First-principles data

When Cl4Hf (P2/c) is measured, the volume is 27.35 Å³/atom (diffraction).
Q: What does vdW-DF-cx give for Cl4Hf in P2/c, #13?
A: The volume per atom is 27 Å³ per atom.

Task: estimate the DFT (LDA) result for GeS4Si in Pbcm, #57 (superlattice period 2 + 2).
Answer: volume per atom 23 Å³ per atom

Q: What does PET-MAD-S 1.6+D3(BJ) (machine-learned potential) give for AgF6Mg2Rb in P4/mmm, #123 (superlattice period 1 + 1)?
A: The volume per atom is 12 Å³ per atom.

Q: What does rev-vdW-DF2 give for GeO4PbZn2 in P4mm, #99 (superlattice period 2 + 2)?
A: The volume per atom is 16 Å³ per atom.

Task: estimate the PET-OMat-S (machine-learned potential) result for AsLiMg in P4/nmm, #129.
Answer: volume per atom 18 Å³ per atom

Task: estimate the PET-OMat-S (machine-learned potential) result for CN2Nb2Ta2 in Pmm2, #25 (superlattice period 2 + 2).
Answer: volume per atom 12 Å³ per atom

Q: What does DFT-PBEsol give for Ba2GeO6Sn in P4/mmm, #123 (superlattice period 1 + 1)?
A: The volume per atom is 13 Å³ per atom.

Q: What does DFT-PBEsol give for CoNiPdPt in Pmmm, #47?
A: The volume per atom is 13 Å³ per atom.

When GaP (F-43m) is measured, the volume is 20.24 Å³/atom (diffraction).
Task: estimate the DFT-r2SCAN result for zinc-blende GaP.
Answer: volume per atom 20 Å³ per atom

Q: What does PET-OMat-S (machine-learned potential) give for CoCuNi in P3m1, #156?
A: The volume per atom is 11 Å³ per atom.

Experiment gives W (Im-3m) a volume of 15.85 Å³/atom (298 K, diffraction).
Q: What does MS2 give for bcc W?
A: The volume per atom is 16 Å³ per atom.

In the lab, HgTe (F-43m) shows a volume of 33.70 Å³/atom (diffraction).
Task: estimate the DFT-PBE result for cinnabar-type HgTe.
Answer: volume per atom 34 Å³ per atom

Q: What does DFT-PBE give for CHfN2Nb2 in I4/mmm, #139?
A: The volume per atom is 11 Å³ per atom.

Q: What does rigid-ion Morse (force field) give for O4SnTi in P-421m, #113 (superlattice period 2 + 2)?
A: The volume per atom is 11 Å³ per atom.

Q: What does PBEsol+D3(BJ) give for AsGaInP in Pmm2, #25 (superlattice period 1 + 1)?
A: The volume per atom is 24 Å³ per atom.

Task: estimate the PET-MAD-S 1.6 (machine-learned potential) result for BrClLi2 in R-3m, #166 (superlattice period 2 + 2).
Answer: volume per atom 19 Å³ per atom

Q: What does DFT-PBE give for HfN2Zr in P-6m2, #187?
A: The volume per atom is 12 Å³ per atom.

Q: What does PET-OMat-S+D3(BJ) (machine-learned potential) give for SSeW in R3m, #160 (superlattice period 1 + 1)?
A: The volume per atom is 19 Å³ per atom.

Q: What does PET-OMat-S (machine-learned potential) give for CoFeNi in I4mm, #107?
A: The volume per atom is 11 Å³ per atom.

Task: estimate the EAM (force field) result for FeNiPdPt in P4/mmm, #123 (superlattice period 2 + 2).
Answer: volume per atom 13 Å³ per atom

Task: estimate the LAK result for CsKSn2P2 in P3m1 (1 + 1 superlattice).
Answer: volume per atom 33 Å³ per atom

Task: estimate the PET-OMAD-S (machine-learned potential) result for CdHgTe2 in P2, #3 (superlattice period 1 + 1).
Answer: volume per atom 30 Å³ per atom

Task: estimate the EAM (force field) result for Co2Pt3PdNi2 in Pmm2.
Answer: volume per atom 13 Å³ per atom

Q: What does GFN1-xTB (tight binding) give for CuAu-ordered AsGa2P in P-4m2, #115?
A: The volume per atom is 23 Å³ per atom.